Computed values

trigonal Zn3SeTe2 (No. 164) by DFT (LDA) → electronic DOS in a window of about ±0.2 eV centered on the Fermi energy 0.417 states/eV per atom
monoclinic CrTiCN (No. 8) by DFT-PBEsol → a-axis length 5.062 Å, b 2.991 Å, cell length c 5.043 Å, mass density 5.825 g/cm3, mean NN distance 2.052 Å, β (conventional cell) 110.0 degrees
orthorhombic KLaTi2O6 (No. 38) by SevenNet-0+D3(BJ) (machine-learned potential) → B0 147 GPa
tetragonal La2Sc2SnSi (No. 107) by RPBE+SOC → electronic DOS in a window of about ±0.2 eV centered on the Fermi energy 1.339 states/eV per atom
orthorhombic WMo (No. 74), ε_[010] = -2.4%, uniaxial by DFT-PBEsol → cell volume per atom 15 Å³ per atom
trigonal Ga3AlN3P (No. 156) by DFT (LDA) → cell volume per atom 13 Å³ per atom
2H-indium arsenide by DFT-PBE → a-axis length 4.356 Å, cell length c 7.158 Å, mass density 5.357 g/cm3, mean NN distance 2.671 Å [expt.: a = 4.274 Å (wurtzite); InAs (F-43m): density 5.66 g/cm³ (300 K)]
CuAu-ordered GaAlN2 (No. 115), ε_biax = +1% in the (001) plane by DFT-PBE → cell volume per atom 11 Å³ per atom
GeSn4C (Imm2) by DFT-PBE (remark: doubtful: it includes the strain energy of another functional's geometry) → ΔEf 0.5 eV per atom
GeSb2SeTe3, nanosheet, uniaxial ε = -1% along the shortest lattice translation by CHGNet 0.3.0 (machine-learned potential) → energy difference ΔE with respect to the unstrained lattice 0.094 meV per atom, uniaxial membrane stress (negative in compression) -0.142 N/m
monoclinic Ge3Si (No. 12), -3% biaxial strain in (001), no Poisson relaxation by DFT-PBEsol → mean NN distance 2.370 Å, shortest bond length from Si to its first coordination sphere 2.332 Å, longest Si–neighbour distance in the first coordination sphere 2.386 Å
hexagonal Ca5ZnO6 (No. 187), ε_biax = -1.5% in the (0001) plane by DFT-PBE → energy difference ΔE with respect to the unstrained lattice 4.392 meV per atom, average in-plane stress (σxx + σyy)/2 (tensile > 0) -2.811 GPa
Nb2S5 (I4/mmm) by DFT-PBE → electronic DOS in a window of about ±0.2 eV centered on the Fermi energy 0.453 states/eV per atom
InGa3Se3S (P3m1) by PBE+D3(BJ) (remark: doubtful) → average ε∞ 8.023, isotropically averaged refractive index n(λ → ∞) 2.832
trigonal GeSi3O8 (No. 143), at 6 gigapascals by DFT-PBEsol → calculated direct gap Eg,dir 4.996 eV
CsRbO (F-43m), -1.5% biaxial strain in the (001) plane, other dimensions held by HSE06@PBE → calculated direct gap Eg,dir 3.693 eV
trigonal InGaNAs (No. 156) by DFT (LDA) → cell volume per atom 18 Å³ per atom
rhombohedral Hf5CN4 (No. 166), ε_[0001] = +1%, uniaxial by DFT-PBEsol → mean lateral strain ε_lat -0.275 %
cubic lead titanate by DFT-PBEsol → cell volume per atom 12 Å³ per atom [expt.: PbTiO3 (P4mm): volume 12.67 Å³/atom (158 K, diffraction)]
rhombohedral Zr3Si3N8 (No. 146) by DFT-PBEsol (remark: doubtful: it includes the strain energy of another functional's geometry) → ΔEf -1.4 eV per atom
CoAgZn2 (P4/mmm), -0.5% biaxial strain in the (001) plane by PW91 → cell volume per atom 14 Å³ per atom
InBi (P63/mmc) by DFT-r2SCAN → cell volume per atom 31 Å³ per atom [expt.: InBi (P4/nmm): volume 29.88 Å³/atom (diffraction)]
Bi2S3 (R-3m), -0.75% biaxial strain in the (0001) plane by DFT (LDA) → calculated direct gap Eg,dir 0.646 eV [expt.: Bi2S3 (Pnma): smallest direct gap 1.7 eV (electrodeposited film)]
cubic Fe3AlH (No. 221), non-spin-polarized by DFT-PBEsol → electronic DOS in a window of about ±0.4 eV centered on the Fermi energy 1.713 states/eV per atom, relative energy vs. the run started from ferromagnetic order 246.4 meV per Fe atom